(100) Hf3Ge2 surface in P4/mbm, no. 127, 14.2 Å slab
functional: rVV10
D(E) averaged from about 0.2 eV below to about 0.2 eV above EF: 0.812 states/eV per atom

(111) nickel surface, 4.0 Å slab
functional: CHGNet 0.3.0 (machine-learned potential)
surface energy σ: 1.83 J m⁻²
measured: Ni (Fm-3m): mean surface energy 2.28 J/m²

B2 RuAl in Pm-3m, (110) surface, 6.3 Å film
functional: PET-OMat-S (machine-learned potential)
surface energy σ: 2.11 J m⁻²

ordered InAs0.5Sb0.5 in P3m1, no. 156
functional: PBEsol
V/N: 31.4 A^3/atom

Ti2TaCo9 in P4/mmm
functional: EAM (force field)
bulk modulus B: 174 GPa

Ga2TeSe in R3m, sheet, 3 layers
functional: PET-OMat-S+D3(BJ) (machine-learned potential)
cleavage energy Ecl: 0.31 J m⁻²

(110) germanium surface, 8.0 Å slab, dangling bonds saturated with H
functional: PBEsol
surface energy referenced to the bulk and molecular H2: 0.373 J m⁻²

GeSi3 in P3m1, neutral Si vacancy (site 7 of 9), 48-atom cell
functional: r2SCAN+rVV10
remark: doubtful
total spin magnetic moment of the cell: 0.219 μ_B
largest local spin magnetic moment μ_spin: 0.023 μ_B

Al3InN4 in P-43m
functional: PBEsol
Hill-averaged shear modulus GH: 95.32 GPa
Hill Young's modulus EH: 243.8 GPa
energy relative to the composition-weighted average of InN and AlN in their F-43m forms: 45.01 meV/atom
νH: 0.279
empirical Vickers hardness estimate: 14.39 GPa
isotropic aggregate VP: 8.317 km s⁻¹

Hf3TaSe7Te in P3m1, no. 156
functional: r2SCAN
D(E) averaged from about 0.4 eV below to about 0.4 eV above EF: 0.255 states/eV per atom

(11-20) NaCrSe2 surface in R-3m, no. 166, 7.6 Å slab
functional: LDA
remark: doubtful: it includes the strain energy of another functional's geometry
surface energy σ: 0.85 J m⁻²

diiron silicide in P-3m1, no. 164
functional: PBEsol
unit-cell parameter a: 3.902 Å
c-axis length: 4.799 Å
ρ_calc: 7.337 g cm⁻³
nearest-neighbor distance averaged over all atoms: 2.369 Å
minimum interatomic distance: 2.354 Å
measured: a = 3.978, c = 5.069 Å (single crystal, single-crystal X-ray diffraction); Fe2Si (phase not stated): density 7 g/cm³

HfTi2VO8 in Pm, no. 6, neutral oxygen vacancy defect (site 4 of 8), 24-atom host supercell
functional: PBEsol
total spin magnetic moment of the cell: 4 μ_B
largest local spin magnetic moment μ_spin: 1.133 μ_B

chalcopyrite copper gallium telluride
functional: r2SCAN
unit-cell parameter a: 6.037 Å
c-axis length: 12.00 Å
measured: a = 5.994, c = 11.91 Å (chalcopyrite)

KO4Br in I41/a, no. 88
functional: SevenNet-l3i5 (machine-learned potential)
V/N: 17.6 A^3/atom
measured: KO4Br (Pnma): volume 16.50 Å³/atom (diffraction)

potassium tetrachloropalladate(II) in P4/mmm, no. 123, potassium-site sodium, substitution level 1/8
functional: r2SCAN
substitution energy: 0.64 eV